Simulation summary

rhombohedral Ba3Mn2As2Te2 in No. 166 | hybrid DFT (HSE06) | computed least direct gap 1.85 eV | computed band gap with spin-orbit coupling 1.27 eV | density 5.14 g/cm³ | energy above competing phases 77 meV/atom
tetragonal YScMnNiIr in No. 129 | DFT (r2SCAN) | density 7.94 g/cm³ | energy above competing phases 67 meV/atom | cohesive energy 5.19 eV/atom | states at Fermi level 0.82 per eV per atom
hexagonal NiO in No. 194 | r²SCAN+U | largest atomic moment 1.65 μB | magnetisation 0.00 T | lead of parallel spins over the best other order -86 meV per magnetic atom; vs observed: NiO (Fm-3m): ordered moment = 1.8 μB (for Ni, neutron diffraction)
Heusler Co2FeSi | DFT (r2SCAN) | volume 10.9 Å³/atom
Cr2RuS5 in Cm | r²SCAN+rVV10 | net moment 0.17 μB/atom
Bi in P21/m | DFT (r2SCAN) | density 9.62 g/cm³ | cohesive energy 2.25 eV/atom | states at Fermi level 0.233 per eV per atom; vs observed: Bi (R-3m): cohesive energy = 2.15 eV per atom; Bi (arsenic structure, R-3m): density = 9.75 g/cm³
monoclinic Hf2SnO6 in No. 14 | r²SCAN+rVV10 | energy of formation -3.20 eV/atom
monoclinic Sn2VO4F in No. 10 | r²SCAN+rVV10 | energy of formation -2.16 eV/atom
monoclinic GdBrCl in No. 6 | r²SCAN+rVV10 fit to orders | magnon bandwidth by the fit to orders 80 meV | Curie-Weiss temperature by the fit to orders 704 K | mean-field ordering temperature by the fit to orders 751 K
hexagonal WS2 in No. 190 | DFT (r2SCAN) | electronic permittivity by r2SCAN 10.01; vs observed: WS2 (3R, R3m): electronic permittivity = 6.8 (along c, from reflectance at 0.83 um, at liquid-nitrogen temperature)
rutile TiO2 in No. 136 | r²SCAN+rVV10 | energy of formation -3.37 eV/atom; vs observed: formation enthalpy = -943.9 kJ/mol, or -3.261 eV/atom (298 K, CODATA review of thermochemical data)
monoclinic Ba3YN3 in No. 8 | DFT (r2SCAN) | energy of formation -0.94 eV/atom
orthorhombic LaAl4Si3 in No. 63 | DFT (r2SCAN) | volume 19.2 Å³/atom
tetragonal AlTaSiO6 in No. 109 | hybrid DFT (HSE06) | Young's modulus in HSE06 391 GPa | shear modulus in HSE06 156 GPa | bulk modulus 263 GPa
rhombohedral CuZrSbO5 in No. 160 | r²SCAN+rVV10 (remark: the magnetic order is undecided) | net moment 0.04 μB/atom
Mn2Fe5GaN8 in Cm | DFT (r2SCAN) | volume 11.1 Å³/atom